Crystal	Symmetry	Method	Remark	Average volume per atom [Å3/atom]	experimental value
Ti4Fe2Ir4Pd2ZnGa3	Fmm2	PBEsol	-	13.7	-
ZrTiCu	P4/nmm	MS-B86bl	-	17.4	-
In2ZrBr6	R-3	optB88-vdW	-	32.4	-
Mn4Fe3CoAl4	I4mm	PBEsol	-	11.4	-
Mn2Ga5	P4/mbm	PBEsol	-	14.2	volume = 15.19 Å³/atom (293 K, diffraction)
In2Al2AsSb3	P1	HSE06	-	30.3	-
Bi2Si3S9	P6_3/m	HSE06	-	27.0	-
Sr2Mg2GaSn	P2_1/m	r²SCAN+rVV10	-	28.7	-
Hf2Zr4FeSn2	Amm2	r²SCAN+rVV10	-	20.9	-
NbCoSi	Pnma	PBEsol	-	13.0	-
LiCa2NTe	C2/m	HSE06	-	20.3	-
Sc4Hf4BiAs3	I4mm	PBEsol	-	20.3	-
zirconium titanate	Pmma	r2SCAN	-	11.7	-
ZrRhCuSi2	I-4m2	PET-MAD-S 1.6 (machine-learned potential)	-	14.7	-
CaMgGa2Al	I-4m2	PBEsol	-	20.6	-
MoPd3	R-3m	r2SCAN	-	15.0	-
RhCo5Ir3	Imm2	PBEsol	doubtful	11.9	-
Au3Ag2	I4/mmm	PET-OMat-S (machine-learned potential)	-	17.8	-
TaReSi	P-62m	PBEsol	-	14.6	-
AuCu2Sn4	R-3m	PET-OMat-S (machine-learned potential)	-	22.0	-
Y2IrSi	Amm2	PET-OMat-S (machine-learned potential)	-	22.0	-
Ti2NbC	C2/m	r2SCAN	-	14.3	-
TaVPt2	C2/m	HSE06	-	15.1	-
Ba3SrMg4Ag4	Amm2	PET-OMat-S (machine-learned potential)	-	30.9	-